Simulation summary

With r2SCAN meta-GGA, we obtain for Ag$_2$BaF$_6$ (P$\bar{3}$1m) a magnetisation of 0.15 T and a spin polarisation at Fermi level of -100 %. Calculations on Cs3Be2F8 (R-3m) with r2SCAN meta-GGA yield a magnetisation of 0.049 T and a spin polarisation at Fermi level of -100 %. With r2SCAN meta-GGA, we obtain for ZnLa$_5$Ge$_3$ (P6$_3$/mcm) a magnetisation of 0.11 T and a spin polarisation at Fermi level of 45 %. With r2SCAN meta-GGA, we obtain for Y5Ir2Pb (I4/mcm) a magnetisation of 0.023 T and a spin polarisation at Fermi level of 6 %. Calculations on PdNi$_3$ (Pmm2) with r2SCAN meta-GGA yield a magnetisation of 0.66 T and a spin polarisation at Fermi level of -78 %. In the lab, Ni0.75Pd0.25 (alloy, Fm-3m) shows a saturation moment per atom of 0.59 μB. Calculations on TaMnPt2 (P4/mmm) with r2SCAN meta-GGA yield a magnetisation of 0.38 T and a spin polarisation at Fermi level of -66 %. Calculations on Rh$_3$CoTi$_4$ (P4/mmm) with r2SCAN meta-GGA yield a magnetisation of 0.072 T and a spin polarisation at Fermi level of 17 %. With r2SCAN+U, we obtain for Cs3UF8 (P63mc) a magnetisation of 0.046 T. With r2SCAN+U, we obtain for Mg30NiFeO32 (P4/mmm) a magnetisation of 0.039 T. Calculations on GdCeO$_2$S (P3m1) with r2SCAN meta-GGA yield a magnetisation of 0.77 T. With r2SCAN meta-GGA, we obtain for Ru$_4$V$_3$Ti (Pmmm) a magnetisation of 0.24 T and a spin polarisation at Fermi level of 70 %. With r2SCAN meta-GGA, we obtain for Fe$_2$P$_3$S (Pm) a magnetisation of 0.052 T and a spin polarisation at Fermi level of -7 %. With r2SCAN meta-GGA, we obtain for URh5Zn2 (I4/mmm) a magnetisation of 0.050 T and a spin polarisation at Fermi level of -19 %. With r2SCAN meta-GGA, we obtain for Al$_{11}$Nb$_4$Ti$_9$ (Cmmm) a magnetisation of 0.064 T and a spin polarisation at Fermi level of 12 %. With r2SCAN meta-GGA, we obtain for Co$_{23}$B$_6$ (Fm$\bar{3}$m) a magnetisation of 1.44 T and a spin polarisation at Fermi level of -54 %. Calculations on GaRh$_{12}$Fe$_3$ (P4/mmm) with r2SCAN meta-GGA yield a magnetisation of 0.20 T and a spin polarisation at Fermi level of 6 %. Calculations on Fe$_9$V$_2$Sc (R$\bar{3}$m) with r2SCAN meta-GGA yield a magnetisation of 1.16 T and a spin polarisation at Fermi level of -47 %. With r2SCAN meta-GGA, we obtain for U$_2$RhKS$_4$ (Cmcm) a magnetisation of 0.29 T and a spin polarisation at Fermi level of 71 %. With r2SCAN meta-GGA, we obtain for Gd$_6$H$_2$C$_3$O (C2/m) a magnetisation of 2.60 T and a spin polarisation at Fermi level of 64 %. With r2SCAN+U, we obtain for CoLa$_3$O$_6$ (Cmc2$_1$) a magnetisation of 0.29 T. With r2SCAN meta-GGA, we obtain for U$_2$CeLiSe$_4$ (P2/m) a magnetisation of 0.29 T and a spin polarisation at Fermi level of -4 %. Calculations on ReNiF$_6$ (R$\bar{3}$) with r2SCAN+U yield a magnetisation of 0.12 T. Calculations on SnNi$_4$ (Imma) with r2SCAN meta-GGA yield a magnetisation of 0.27 T and a spin polarisation at Fermi level of -39 %. Calculations on NpRb$_2$F$_7$ (C2/c) with r2SCAN+U yield a magnetisation of 0.14 T.